{"formula": "vacancy-ordered double perovskite Cs₂PbCl₆", "xc": "r2SCAN+D3(BJ)", "theoretical band gap [eV]": 1.7}
{"formula": "rhombohedral Bi", "xc": "GGA-PBE", "volume [Å³ per atom]": 37, "observed": "volume 35.38 Å³/atom (diffraction)"}
{"formula": "SnAg₂Cu", "sg": "Fm3̄m", "case": "under 12 GPa", "xc": "PET-MAD-S 1.6 (machine-learned potential)", "volume [Å³ per atom]": 16}
{"formula": "wurtzite GaSb", "sg": "P63mc", "case": "+1% biaxial strain in the (0001) plane", "xc": "r²SCAN", "volume [Å³ per atom]": 29}
{"formula": "1T-HfS₂", "sg": "P3̄m1", "xc": "LDA", "theoretical smallest direct gap [eV]": 1.591}
{"formula": "Na2Te", "sg": "P63/mmc", "xc": "LDA", "theoretical band gap [eV]": 1.0}
{"formula": "Cu₂ScGaO₄", "sg": "P3̄m1", "xc": "AM05+U", "bulk modulus [GPa]": 147}
{"formula": "Al4AsP3", "sg": "P-43m", "xc": "GGA-PBEsol", "shear modulus (Hill average) [GPa]": 44.33, "Young's modulus (Hill average) [GPa]": 112.9, "elastic constant C11 [GPa]": 123.1, "elastic constant C12 [GPa]": 63.01, "elastic constant C44 [GPa]": 57.56}
{"formula": "cubic BaZrO3", "sg": "Pm-3m", "case": "-0.5% uniaxial strain along [111]", "xc": "GGA-PBE", "lattice constant a [Å]": 4.233, "density [g/cm³]": 6.056, "mean distance to the nearest neighbour [Å]": 2.290, "shortest distance from Ba to its first shell of neighbours [Å]": 2.987, "longest distance from Ba to its first shell of neighbours [Å]": 2.999, "mean transverse strain [%]": 0.131, "observed": "unstrained BaZrO3 (Pm-3m): density 6.26 g/cm³ (pycnometry); unstrained BaZrO3 (cubic perovskite, Pm-3m): a = 4.193 Å"}
{"formula": "AgBiO₂", "sg": "R3̄m", "xc": "GGA-PBEsol", "density [g/cm³]": 7.984, "mean distance to the nearest neighbour [Å]": 2.121, "lattice constant a [Å]": 3.645, "lattice constant c [Å]": 18.92, "shortest distance from Bi to another atom [Å]": 2.384}
{"formula": "Hf₃ZrN₂", "sg": "Amm2", "case": "ε_biax = -1% in the (001) plane", "xc": "GGA-PBE", "longest distance from Hf to its first shell of neighbours [Å]": 2.249, "strain normal to the (001) plane [%]": 0.619}
{"formula": "Li₃SrAlTe₄", "sg": "P4̄3m", "xc": "GGA-PBE", "bulk modulus [GPa]": 30}
{"formula": "V₃AlO₆", "sg": "R3", "xc": "PW91", "formation energy [eV per atom]": -2.1}
{"formula": "PbCd₅Se₆", "sg": "P3m1", "case": "ε_biax = -1.2% in the (0001) plane", "xc": "GGA-PBE", "volume [Å³ per atom]": 31}
{"formula": "Ni3Au3Al2", "sg": "R3m", "case": "at 20 GPa", "xc": "GGA-PBE", "density of states within about 0.2 eV of the Fermi level [states/eV per atom]": 0.495}
{"formula": "Sr₃O₂Se", "sg": "P3̄m1", "xc": "MACE-MPA-0+D3(BJ) (machine-learned potential)", "remark": "without LO-TO splitting", "highest zone-center phonon [cm⁻¹]": 361}
{"formula": "Mo₂S₃Se", "sg": "P3̄m1", "xc": "PET-MAD-S 1.6+D3(BJ) (machine-learned potential)", "energy relative to the P3m1 order [meV/atom]": 1.434}
{"formula": "MnFe2Pt4Ni5", "sg": "Pmm2", "case": "+1.5% uniaxial strain along [100]", "xc": "GGA-PBEsol", "density of states within about 0.4 eV of the Fermi level [states/eV per atom]": 0.866, "spin polarisation near the Fermi level [%]": -31.62, "largest spin moment on one atom [μB]": 3.463, "energy relative to the unstrained cell [meV/atom]": 1.582, "uniaxial stress, positive in tension [GPa]": 2.756}
{"formula": "InGa₅P₅Sb", "sg": "P3m1", "xc": "GGA-PBE", "volume [Å³ per atom]": 24}
{"formula": "WMoS₃Se", "sg": "P3m1", "xc": "r2SCAN+rVV10", "formation energy [eV per atom]": -0.9}
{"formula": "MgZnSe₂", "sg": "P6₃mc", "case": "ε_biax = +2.4% in the (0001) plane", "xc": "HSE06@PBE", "theoretical band gap [eV]": 2.2}
{"formula": "InGa₂PAs₂", "sg": "P3m1", "case": "ε_[11̄00] = -1.2%, uniaxial", "xc": "GGA-PBE", "volume [Å³ per atom]": 24}
{"formula": "Cs₂Rb₂Fe₃O₅", "sg": "P1̄", "xc": "PBE+U", "formation energy [eV per atom]": -1.4}
{"formula": "Ni₂CuSn", "sg": "F4̄3m", "case": "under 1.5 GPa", "xc": "r2SCAN+rVV10", "density of states within about 0.2 eV of the Fermi level [states/eV per atom]": 0.520, "mean Fermi velocity [10⁵ m/s]": 6.555}
{"formula": "Na8SeS3", "sg": "Pm-3m", "xc": "AM05", "formation energy [eV per atom]": -1.1}
{"formula": "TiCo₂NiSi₂", "sg": "Pmc2₁", "case": "uniaxially strained by +3% along [100], zero transverse strain", "xc": "GGA-PBEsol", "mean distance to the nearest neighbour [Å]": 2.359, "shortest distance from Ti to its first shell of neighbours [Å]": 2.508, "longest distance from Ti to its first shell of neighbours [Å]": 2.749}
{"formula": "HfWN2", "sg": "P-6m2", "case": "+2.25% shear strain between [0001] and [11-20]", "xc": "GGA-PBE", "mean distance to the nearest neighbour [Å]": 2.193, "shortest distance from Hf to its first shell of neighbours [Å]": 2.321, "longest distance from Hf to its first shell of neighbours [Å]": 2.382}
{"formula": "Ga₂InSb₃", "sg": "P3m1", "xc": "PET-MAD-S 1.6 (machine-learned potential)", "formation energy [eV per atom]": -0.2}
{"formula": "Ir2PtNi", "sg": "Pmmm", "xc": "r²SCAN", "volume [Å³ per atom]": 14}
{"formula": "HfPtSe₄", "sg": "P3̄m1", "xc": "PBE+D3(BJ)", "lowest optical phonon at the zone centre (negative if imaginary) [cm⁻¹]": 29.05}
{"formula": "ZrTiSi₂", "sg": "P2₁/m", "xc": "MACE-MPA-0 (machine-learned potential)", "formation energy [eV per atom]": -0.8}
{"formula": "Pd₆Ge₂Si", "sg": "P6̄", "xc": "rSCAN", "remark": "doubtful: it includes the strain energy of another functional's geometry", "formation energy [eV per atom]": -0.6}